According to PBEsol, Ca2SrIrO6 (space group Fm-3m) has a density of states N(E) averaged over approximately EF ± 0.2 eV of 0.544 states/eV per atom, a spin polarization near the Fermi level of 8.63 % and a largest atomic spin magnetic moment of 0.866 Bohr magnetons.
According to SevenNet-l3i5 (machine-learned potential), CoHgAsBr (space group P3m1) has a ΔEf of -0.04 eV atom⁻¹.
At the PBEsol level, SrScC4 (space group C2/m) (remark: without LO-TO splitting) shows a highest phonon wavenumber at q = 0 (without LO–TO splitting) of 1722 cm^-1.
At the r2SCAN level, NaPO3 (space group R-3c) (+1.5% equibiaxial strain in (0001)) shows a strain perpendicular to the (0001) plane of -1.164 %.
At the MS2 level, B2 NiAl (space group Pm-3m) (-3% biaxial strain in the (110) plane) shows a volume per atom of 11.2 Å3/atom. In experiments on unstrained NiAl (Pm-3m), the volume is 11.96 Å³/atom (diffraction).
At the PBE level, Ga2Al3BN6 (space group P3m1) shows a volume per atom of 10.3 Å3/atom.
At the TPSS level, HfTiNbN3 (space group P-3m1) (+3% [0001] uniaxial strain) shows a density of states N(E) averaged over approximately EF ± 0.4 eV of 0.401 states/eV per atom.
At the PBE+U level, Cr3NbO7 (space group P-1) shows a lattice parameter a of 6.054 Å, a cell parameter along the b axis of 6.497 Å and a c of 6.885 Å.
According to RPBE, A15 Nb3Al (-1% equibiaxial strain in (001)) has a density of states N(E) averaged over approximately EF ± 0.2 eV of 1.340 states/eV per atom.
According to PET-MAD-S 1.6 (machine-learned potential), TlAsF6 (space group R-3) has a ΔEf of -2.36 eV atom⁻¹.
According to HSE06@PBE, Cd6S5Se (space group P3m1) has a calculated minimum direct band gap of 1.622 eV.
According to PBE+D3, Cd2STe (space group P3m1) has a B0 of 47 GPa.
According to r2SCAN, HfTaSi3Ge (space group Cm) has a theoretical density of 8.981 g/cm^3, a nearest-neighbor distance averaged over all atoms of 2.547 Å, a lattice parameter a of 7.261 Å, a cell parameter along the b axis of 7.253 Å, a c of 7.477 Å and a β (conventional cell) of 104.1 degrees.
According to PET-OMat-S (machine-learned potential), Co2PtIrSi4 (space group Pm) has a B0 of 187 GPa.
At the PBE level, InAg7O4 (space group C2/m) (+2.25% biaxial strain in the (001) plane, other dimensions held) (remark: doubtful: the average over energy may be far from the value at the Fermi level itself, and can even change the other way) shows a density of states N(E) averaged over approximately EF ± 0.4 eV of 0.071 states/eV per atom.
According to PBE, Sr2ScTaO6 (space group Amm2) has a calculated minimum direct band gap of 1.552 eV.